Simulation summary

SbFeO2F2 (C2/c), substitutional Ge impurity at the Sb site, 1/6 substitution by PBEsol -> theoretical largest gap near EF 0.689 eV, theoretical energy separation between the highest filled and lowest empty states 0.000 eV
PbCd2ZnSe4 (010) (Cm), t_film = 4.2 Å by HSE06 -> E_vac − E_CBM 2.75 eV
D03 Fe3Ga by optB88-vdW -> density of electronic states g(E) within roughly 0.4 eV on either side of the Fermi level 1.036 states/eV per atom, spin polarization near the Fermi level -22.46 %, largest local magnetic moment (spin contribution) 2.330 Bohr magnetons [experimental value: ordered moment = 1.7 μB (for Fe)]
La3Mn2N5 (Immm), (100) surface, 3.6 Å film by PBEsol (remark: not the ground state) -> magnetic moment 0.79 μ_B/atom
CdGa2GeO6 (001) (C2/c), t_film = 7.9 Å by r²SCAN -> mean nearest-neighbour distance 1.861 angstrom, distance between the top and bottom atomic planes of the slab 7.149 angstrom, shortest interatomic distance 1.741 angstrom
stannite Cu2ZnSiTe4 (I-42m), In substituting for Cu, 1 in 8 by PET-OMAD-S (machine-learned potential) -> ΔE_sub 0.85 eV
CSiGe2 (Pmn21) by r2SCAN+rVV10 (remark: doubtful: it includes the strain energy of another functional's geometry) -> mixing enthalpy with respect to Pmmn CSi3 and Pmmn CGe3 3.254 meV atom⁻¹
Mn6Co5Ni (Immm) by r²SCAN -> volume 11.6 Å^3/atom
Rb2KTeH (P4/mmm), substitutional Bi impurity at the Te site, 1/8 substitution by HISS -> theoretical largest gap near EF 1.513 eV, theoretical energy separation between the highest filled and lowest empty states 1.172 eV, total spin moment ms of the cell 1 Bohr magnetons, largest local magnetic moment (spin contribution) 0.688 Bohr magnetons
B4Te3SeS4 (P1) by vdW-DF3-opt2 (remark: doubtful: it includes the strain energy of another functional's geometry) -> mixing enthalpy with respect to P-1 BSeS and P-1 BTeS 3.333 meV atom⁻¹
Ti2Sn3S6Se4 (C2/m), sheet, 2 layers by HSE03 -> density of electronic states g(E) within roughly 0.2 eV on either side of the Fermi level 0.154 states/eV per atom
Sc3Ga4Ge2 (P-62m) by PET-MAD-S 1.6 (machine-learned potential) -> E_form -0.56 eV atom⁻¹
FePd6Zn5 (C2/m) by HISS -> theoretical band gap 0.00 eV
EuRh2Ge2 (I4/mmm), (100) surface, 4.1 Å film by HSEsol -> theoretical band gap 0.00 eV
SrSbH (P1) by r²SCAN -> theoretical band gap 0.21 eV
Sc4AsSb3 (Cmmm), neutral H interstitial, 32-atom cell, from the pure elements by OFR2 (remark: doubtful: it includes the strain energy of another functional's geometry) -> defect formation energy 0.92 eV
RbCaCl3 (100) (P4/mbm), t_film = 7.4 Å by HSE12 (remark: doubtful: it includes the strain energy of another functional's geometry) -> γ_surf 0.23 J/m2
Ba2ZnAl7 (P-4m2), neutral vacancy on the Al sublattice (site 1 of 5), 40-atom host supercell by optPBE-vdW -> density of electronic states g(E) within roughly 0.4 eV on either side of the Fermi level 0.351 states/eV per atom
TlC4O2F2 (P-1), substitutional P impurity at the O site (site 2 of 2), P doping level: 12.5% by HSE06 (remark: doubtful) -> theoretical largest gap near EF 1.071 eV
MoPt2Se2S3Te (P1) by r2SCAN+rVV10 (remark: doubtful) -> CBM effective mass 1.29 mₑ
IrSn2 (Fm-3m), substitutional Pt impurity at the Ir site, 1/8 substitution by MACE-MPA-0 (machine-learned potential) -> ΔE_sub -0.66 eV
ordered TaW0.2Mo0.8 (P4/mmm) by r²SCAN -> volume 16.7 Å^3/atom
ScCuSSe (C2/m), (001) surface, 11.7 Å film by HSE06 -> ionization energy 5.47 eV
KNaLiNiO2 (I-4m2) by HSE06 (remark: doubtful) -> theoretical band gap 3.13 eV